First-principles data

Compound	Symmetry	Case	Functional	Remark	Result	lab value
Co2BeSi	#225	neutral Co on the Be site, vs. pure elements, 32 atoms/cell	PBE	doubtful: it includes the strain energy of another functional's geometry	formation energy 2.00 eV	-
2H-SnS2	#164	2D form, 5 monolayers	PBE0@PBE	-	ionization energy 7.56 eV	SnS2 (P-3m1): ionisation energy 6.54 eV
ZnMg2O3	#164	neutral H interstitial, vs. pure elements, 48 atoms/cell	PBEsol	-	formation energy 2.78 eV	-
L10 NiFe	P4/mmm	(110) surface, 10.5 Å film	PBEsol	-	surface energy 2.80 J/m²	-
GeO2	#96	-	HSE06@PBE	-	computed widest gap near the Fermi level 4.911 eV; computed gap between filled and empty levels 4.911 eV	GeO2 (rutile, P42/mnm): band gap 4.6 eV (single crystal, spectroscopic ellipsometry)
AgNO2	#44	2D form, 3 monolayers	HSE06@PBE	-	computed band gap 2.12 eV	-
Ga3AsSb2	#156	neutral As vacancy defect, vs. pure elements, 24 atoms/cell	LAK	doubtful: it includes the strain energy of another functional's geometry	formation energy 2.96 eV	-
ordered InAs0.6Sb0.4 (11-20) surface	#160	film thickness 8.9 Å	PBE+D3(BJ)	-	ionization energy 4.73 eV	-
Cd2PI (11-20) surface	#156	film thickness 10.9 Å	revTPSS	-	electron affinity 3.78 eV	-
ordered Ga0.2Al0.8P (100) surface	#44	film thickness 5.8 Å	PBEsol	-	ionization energy 5.57 eV	-
In3GaO6	R3	neutral In vacancy (site 1 of 3), 40-atom cell	AM05	-	computed widest gap near the Fermi level 1.108 eV; computed gap between filled and empty levels 0.000 eV	-
Sn3TiSi4S16	#119	-	PBE+D3(BJ)	-	formation energy -0.60 eV per atom	-
SnCs2BrCl2I3	#8	-	PBE	-	density 3.903 g/cm³; mean distance to the nearest neighbour 2.985 Å; lattice constant a 11.62 Å; lattice constant b 11.46 Å; lattice constant c 8.216 Å; β of the conventional cell 134.6 °	-
AlInO3	#155	-	HSE06	-	computed widest gap near the Fermi level 3.998 eV; computed gap between filled and empty levels 3.998 eV	-
cubic CdF2 (110) surface	-	film thickness 9.4 Å	optB86b-vdW	-	ionization energy 7.37 eV	CdF2 (Fm-3m): ionisation energy 11.7 eV (photoemission threshold, UPS)
wurtzite CdO	#186	Ag incorporated on the Cd sublattice, biaxial ε∥ = -1% on (0001), 5.56% Ag	PBEsol	-	net spin moment of the cell 1.074 μB; largest spin moment on one atom 0.311 μB	-
bct In (001) surface	-	film thickness 11.3 Å	PBEsol	doubtful: the k-mesh, or the interpolation on it, may be too coarse	surface energy 0.50 J/m²	In (I4/mmm): mean surface energy 0.63 J/m² (generally measured just below the melting point)
HfZrGeTiO8	#82	-	r2SCAN+D3(BJ)-ATM	-	volume 10.3 Å³ per atom	-
CuCoMn2Sb2	#160	neutral Co vacancy defect, cell size N_atoms = 24	PBEsol	-	density of states within about 0.4 eV of the Fermi level 0.400 states/eV per atom; spin polarisation near the Fermi level 31.99 %; net spin moment of the cell 33 μB; largest spin moment on one atom 3.894 μB	-
Nb5Ge3	#69	neutral Nb vacancy defect (4-fold site), cell size N_atoms = 32	PBE	-	density of states within about 0.4 eV of the Fermi level 0.449 states/eV per atom	-
NbMoSe4	Cm	-	r2SCAN+D3(BJ)	doubtful	density of states within about 0.4 eV of the Fermi level 0.458 states/eV per atom	-
TaN	P-62m	(10-10) surface, 16.5 Å film	PBE	doubtful: it includes the strain energy of another functional's geometry	surface energy 2.77 J/m²	-
ordered Hf0.5Ti0.5O2 (110) surface	#26	film thickness 7.1 Å	PBEsol	-	ionization energy 7.57 eV	-
Al2NiPt (100) surface	#139	film thickness 6.2 Å	SevenNet-0 (machine-learned potential)	-	surface energy 1.13 J/m²	-